Calculated properties

| formula | symmetry | system | method | remark | result | observed |
|---|---|---|---|---|---|---|
| Al4 As4 Ga1 N1 | I-4 | - | r²SCAN | - | ρ 4.173 g cm⁻³; average nearest-neighbour interatomic distance 2.190 Å; a-axis lattice constant 8.509 Å; cell parameter along the c axis 5.401 Å; avg. 1NN shell distance (Al site) 1.953 Å | - |
| intermetallic Ni₆Ga₄AlIn | I4/mmm | - | vdW-DF2 | - | calculated electronic band gap 0.00 eV | - |
| SrBi₂O₄ (strontium bismuth oxide) | R-3m | uniaxially strained by +4.5% along [11-20], zero transverse strain | r2SCAN+D3(BJ) | without LO-TO splitting | highest-frequency Γ mode without LO–TO splitting 695 cm⁻¹ | - |
| V₂GaC MAX phase | - | under uniaxial strain of +1.2% in the [11-20] direction | HSE06 | - | mean atomic volume 11.7 Å³ per atom | - |
| LaCoNiAs₂ (lanthanum cobalt nickel arsenide) | I-4m2 | uniaxially strained by -3% along [001], zero transverse strain | PBEsol+SOC | - | electronic density of states near the Fermi level (within about 0.2 eV) 0.826 states/eV per atom; maximum spin magnetic moment on a single atom 0.388 μ_B; maximum absolute m_orb over all atomic sites 0.053 μ_B | - |
| As2 Ga1 In1 O8 | Immm | - | r²SCAN | - | formation energy -1.51 eV/atom | - |
| Al6 As3 Ga1 P4 | R3m | +1% isotropic strain within the (11-20) plane | r²SCAN | - | mean atomic volume 21.8 Å³ per atom | - |
| LuTiN₂ (lutetium titanium nitride) | R-3m | - | PET-MAD-S 1.6 (machine-learned potential) | - | mean atomic volume 11.2 Å³ per atom | - |
| 4H-SnS₂ | - | +3% isotropic strain within the (0001) plane | HSE06+D3(BJ) | - | calculated direct gap Eg,dir 2.163 eV | unstrained SnS2 (CdI2 type, P-3m1): smallest direct gap = 2.88 eV (single crystal, forbidden direct transitions, optical absorption) |
| Br5 Ca1 Cl1 Cr1 | P1 | - | rVV10 | - | modulus of rigidity (Hill average) 6.72 GPa; isotropic Young's modulus in the Voigt–Reuss–Hill (VRH) scheme 17.89 GPa; maximum spin magnetic moment on a single atom 2.442 μ_B; Poisson's ratio νH in the Hill approximation 0.332 | - |
| LuScIn₂N₄ (lutetium scandium indium nitride) | Cmmm | - | HSE06 | - | lowest zone-center optical phonon frequency (negative if imaginary) 104.5 cm⁻¹ | - |
| Nb5Sn | Cmmm | - | vdW-DF3-opt1 | - | calculated electronic band gap 0.00 eV | - |
| TiIr | Cmmm | -1.5% biaxial strain in the (001) plane | PBEsol+DMFT | - | maximum PM-phase persistent d-shell moment 0.104 μ_B; largest instantaneous d-shell magnetic moment 1.569 μ_B; QP mass enhancement 1.114 | - |
| RbAg₂YCl₆ (rubidium silver yttrium chloride) | R-3 | - | LDA | - | mean atomic volume 28.6 Å³ per atom | - |
| Ba4SrTe5 | R-3m | - | HSE06 | - | mean atomic volume 42.4 Å³ per atom | - |
| Zn2SiO4 | I-42m | at 6 GPa | PBEsol | - | calculated electronic band gap 2.76 eV | Zn2SiO4 (willemite, R-3) at ambient pressure: band gap = 5.4 eV |
| intermetallic NbIr₂Ga | I4/mmm | - | r²SCAN | - | lowest zone-center optical phonon frequency (negative if imaginary) 116.5 cm⁻¹ | - |
| Ba1 Mg1 O6 Sr1 Te1 | Cm | - | r²SCAN | doubtful: the cell is unstable against strain in DFT | modulus of rigidity (Hill average) 85.98 GPa; isotropic Young's modulus in the Voigt–Reuss–Hill (VRH) scheme 211.5 GPa; Poisson's ratio νH in the Hill approximation 0.230; polycrystalline longitudinal sound velocity 6.364 km/s; transverse wave speed cT in a polycrystalline solid 3.769 km/s; elastic Debye temperature θD 529.0 K | - |
| HfSiC2 | P3m1 | +0.5% uniaxial strain along [0001] | r²SCAN | - | ⟨ε⊥⟩ -0.156 % | - |
| KRhF₆ (potassium rhodium fluoride) | R-3 | - | r²SCAN | - | lowest zone-center optical phonon frequency (negative if imaginary) -823.7 cm⁻¹ | - |
| Ge5 S1 Se2 Te2 | Cm | - | HSE06 | - | calculated direct gap Eg,dir 0.819 eV | - |
| B1 N3 Sr3 | P4/mmm | - | r2SCAN0 | - | mean atomic volume 17.4 Å³ per atom | - |
| ScCdAlO₄ (scandium cadmium aluminum oxide) | R3m | - | PBEsol | doubtful | directionally averaged hole effective mass (harmonic mean) 2.738 m_e | - |
| intermetallic ZrNiAgAl | P-3m1 | - | HSE06 | - | lowest zone-center optical phonon frequency (negative if imaginary) 98.86 cm⁻¹ | - |
| As4Se3Te3 | Cm | - | HLE17 | doubtful | directionally averaged hole effective mass (harmonic mean) 0.397 m_e | - |
| TaNiAl2 | P4/mmm | - | HSE06 | - | elastic tensor component C13 127.2 GPa; elastic tensor component C33 230.2 GPa; elastic tensor component C44 125.3 GPa; Poisson's ratio νH in the Hill approximation 0.274; polycrystalline longitudinal sound velocity 5.808 km/s; transverse wave speed cT in a polycrystalline solid 3.243 km/s | - |
| intermetallic HfPdAgAl | F-43m | under an applied pressure of 20 GPa | GAM | - | electronic density of states near the Fermi level (within about 0.2 eV) 0.327 states/eV per atom; average Fermi velocity 4.860 10⁵ m/s | - |
| Li2 Rb2 Se1 Te1 | Imma | uniaxially strained by +2% along [001], zero transverse strain | HSE06 | - | calculated direct gap Eg,dir 2.997 eV; E(ε) − E(0) 0.942 meV/atom; uniaxial normal stress (compression negative) 0.486 GPa | - |
| KLiSe (potassium lithium selenide) | P4/nmm | - | LDA | - | mean atomic volume 22.5 Å³ per atom | volume = 24.62 Å³/atom (diffraction) |
| ZrTi₂Ni₃Si₃ (zirconium titanium nickel silicide) | P3m1 | (0001) biaxial strain, ε∥ = +3%, ε⊥ = 0 | r²SCAN | doubtful | average electronic part of the relative permittivity 19.75; directionally averaged long-wavelength refractive index 4.444 | - |
| anti-CdI2-type Ta₂C | - | - | optB88-vdW | - | electronic density of states near the Fermi level (within about 0.4 eV) 0.280 states/eV per atom | - |
| Ge1 Na1 Sb1 | P6₃mc | - | PBEsol | - | lowest zone-center optical phonon frequency (negative if imaginary) 33.10 cm⁻¹ | - |